Calculated properties

| Compound | Symmetry | Case | Method | Remark | Result | experiment |
|---|---|---|---|---|---|---|
| NaKPH | P3m1, No. 156 | - | HSE06 hybrid DFT | - | theoretical smallest direct gap 2.174 eV; hole mass (harmonic mean over directions) 0.976 m_e | - |
| Pt2S3Te | P3m1 | - | MGGAC | doubtful: the gap is so narrow that the bands may be crossed or inverted | theoretical smallest direct gap 0.969 eV | - |
| AlGa2InP4 | P-4m2, No. 115 | (001) biaxial strain, ε = -0.5% | revM06 | - | theoretical smallest direct gap 3.414 eV | - |
| Al4GaPSb4 | R3m, No. 160 | (0001) biaxial strain, ε = +2% | HSE06 hybrid DFT | - | theoretical smallest direct gap 0.704 eV | - |
| TaLaCa2O6 | R-3, No. 148 | - | DD-RSH-CAM+SOC | - | theoretical smallest direct gap 6.888 eV | - |
| BeZnSe2 | Pna21 | at 1.5 GPa | mBJ | - | theoretical smallest direct gap 3.943 eV | - |
| ordered Sr0.8Ca0.2S | I4/mmm, No. 139 | - | WC | - | theoretical smallest direct gap 2.394 eV | - |
| MgZnO2 | R-3m | +1.8% shear strain between [0001] and [11-20] | RS-DDH | - | theoretical smallest direct gap 5.510 eV | MgZnO2 (alloy, P63mc): band gap 4.5 eV (film) |
| Cd2BaCs2Se4 | C2/m, No. 12 | under uniaxial strain of +3.6% in the [100] direction | DD-RSH-CAM | - | theoretical smallest direct gap 3.100 eV | - |
| NbAg3Se4 | P-43m, No. 215 | - | r²SCAN0 | - | theoretical smallest direct gap 3.469 eV | - |
| Ga2AlN3 | P3m1 | -1.5% uniaxial strain along [0001] | HSE06 hybrid DFT | - | theoretical smallest direct gap 3.751 eV | Ga2AlN3 (alloy, P63mc): band gap 4.09 eV (film, photoluminescence peak) |
| ordered Ge0.375Si0.625 | R3m, No. 160 | - | HISS+SOC | - | theoretical smallest direct gap 1.763 eV | - |
| InLaSe2 | R3m, No. 160 | using the YInSe2 cell parameters | HSE06 hybrid DFT | - | theoretical smallest direct gap 1.713 eV | - |
| In3GaSe4 | R3m | +3% biaxial strain in the (0001) plane, other dimensions held | evGW0@r²SCAN | - | theoretical smallest direct gap 0.787 eV | - |
| 3R-MoSe2 | R3m, No. 160 | under uniaxial strain of +0.5% in the [1-100] direction | r²SCAN+D3(BJ) | - | theoretical smallest direct gap 1.546 eV | unstrained MoSe2 (P63/mmc): smallest direct gap 1.54 eV (spectroscopic ellipsometry) |
| BAl2As3 | P3m1, No. 156 | - | BLYP | - | theoretical smallest direct gap 0.290 eV | - |
| MgIn2S4 | I-42m | on the lattice of MgIn2Se4 | TASK | - | theoretical smallest direct gap 2.818 eV | - |
| MoBr6 | R-3, No. 148 | - | r2SCAN meta-GGA | - | theoretical smallest direct gap 0.414 eV | - |
| HgCdCaF6 | Imm2, No. 44 | using the SrCaHgF6 cell parameters | DFT (PBEsol) | - | theoretical smallest direct gap 2.389 eV | - |
| Pb5S3Se2 | R-3m | - | DFT-LDA | - | theoretical smallest direct gap 0.157 eV | - |
| ZrSrAs2O8 | C2/m, No. 12 | - | HSE06 hybrid DFT | - | theoretical smallest direct gap 5.428 eV | - |
| RbIO3 | R3m, No. 160 | - | r2SCAN meta-GGA | doubtful: two programs disagree under PBEsol | theoretical smallest direct gap 3.181 eV | band gap 4.0 eV (powder) |
| In2BaTe4 | P4/nbm, No. 125 | - | HSE06 hybrid DFT | - | theoretical smallest direct gap 1.631 eV | - |
| Sc2S2O6ClF | Pm, No. 6 | using the Sc2Se2O6ClF cell parameters | r²SCAN+D3(BJ) | - | theoretical smallest direct gap 3.985 eV | - |